First-principles data

GGA-PBEsol predicts that MgCo6Ge6 (space group P6/mmm) has a formation energy of -0.18 eV per atom. PET-OMAD-S (machine-learned potential) predicts that Nb4C3N (space group Pm-3m) has a formation energy of -0.77 eV per atom. MACE-MPA-0+D3(BJ) (machine-learned potential) predicts that NaSrIn3P4 (space group P-43m) has a formation energy of -0.27 eV per atom. Experimentally, YTaO4 (M' monoclinic, P2/c) has a formation enthalpy of -2067 kJ/mol (powder, 298 K, oxide melt solution calorimetry with literature oxide enthalpies). LDA predicts that YTaO4 (space group P-4m2) (remark: doubtful: it includes the strain energy of another functional's geometry) has a formation energy of -3.50 eV per atom. MACE-MPA-0 (machine-learned potential) predicts that Cu4Co3Ni (space group P4/mmm) has a formation energy of 0.15 eV per atom. r²SCAN+SOC predicts that AlBN2 (space group R3m) has a formation energy of -1.08 eV per atom. GGA-PBE predicts that SrLu2SnO6 (space group R32) has a formation energy of -2.73 eV per atom. r²SCAN gives SrLa2TiO6 (space group R32) (remark: doubtful: it includes the strain energy of another functional's geometry) a formation energy of -3.23 eV per atom. PET-OMat-S (machine-learned potential) gives HfTi5N6 (space group P2/m) a formation energy of -1.78 eV per atom. GGA-PBE predicts that ordered Ge1.5Si1.5N4 (space group P-6) (remark: doubtful: it includes the strain energy of another functional's geometry) has a formation energy of -0.48 eV per atom. LDA predicts that Li4Fe3CoS8 (space group R-3m) (remark: doubtful: it includes the strain energy of another functional's geometry) has a formation energy of -0.88 eV per atom. PET-MAD-S 1.6+D3(BJ) (machine-learned potential) predicts that ordered In0.5Ga0.5S (space group P63mc) has a formation energy of -0.77 eV per atom. GGA-PBE predicts that Mn3SbBi (space group R-3m) has a formation energy of 0.22 eV per atom. revTPSS predicts that Al2B3N4P (space group Imm2) (remark: doubtful: it includes the strain energy of another functional's geometry) has a formation energy of -0.75 eV per atom. PET-MAD-S 1.6 (machine-learned potential) gives SrCdPF (space group P4/nmm) a formation energy of -2.04 eV per atom. r²SCAN+rVV10 predicts that PbZnSe2 (space group P-6m2) has a formation energy of -0.48 eV per atom. vdW-DF-cx gives CuGaO2 (space group Cmmm) a formation energy of -1.18 eV per atom. GGA-PBEsol predicts that antiperovskite Fe3ZnN (remark: doubtful: it includes the strain energy of another functional's geometry) has a formation energy of -0.18 eV per atom. PET-OMat-S (machine-learned potential) predicts that ordered Sn0.625Ge0.375 (space group Cm) has a formation energy of 0.04 eV per atom. Experiment gives TiAg (P4/nmm) a formation enthalpy of -3.199 kJ/mol (powder, direct synthesis calorimetry). vdW-DF2 predicts that TiAg (space group P4/nmm) (remark: doubtful: it includes the strain energy of another functional's geometry) has a formation energy of 0.10 eV per atom. PET-OMat-S (machine-learned potential) predicts that ordered Ga0.5Al1.5BAs3 (space group P31m) has a formation energy of -0.16 eV per atom. MACE-MPA-0 (machine-learned potential) gives Ge2Sn (space group I4/mmm) (remark: doubtful: it includes the strain energy of another functional's geometry) a formation energy of 0.23 eV per atom. GGA-PBE gives Ba3PBi (space group P63/mmc) a formation energy of -0.86 eV per atom. PET-OMAD-S (machine-learned potential) gives NbMo4 (space group R-3m) a formation energy of 0.35 eV per atom. PBE+SOC predicts that Ga3N2As (space group P3m1) (remark: doubtful: it includes the strain energy of another functional's geometry) has a formation energy of -0.22 eV per atom. PW91 predicts that Mg2Zn4SSe5 (space group P3m1) has a formation energy of -0.91 eV per atom. SevenNet-l3i5 (machine-learned potential) gives ScYSi2O7 (space group C2) a formation energy of -3.19 eV per atom. SevenNet-l3i5 (machine-learned potential) predicts that NaAgO4 (space group P2/m) has a formation energy of -0.39 eV per atom. SevenNet-0 (machine-learned potential) gives W3TaGeSi7 (space group Imm2) a formation energy of -0.36 eV per atom. GGA-PBE predicts that PbZn5S6 (space group P3m1) (remark: doubtful: it includes the strain energy of another functional's geometry) has a formation energy of -0.71 eV per atom. MACE-MPA-0 (machine-learned potential) predicts that Ag3CuAl8 (space group C222) has a formation energy of 0.01 eV per atom. rev-vdW-DF2 gives Ca3SnI8 (space group P3m1) a formation energy of -1.68 eV per atom.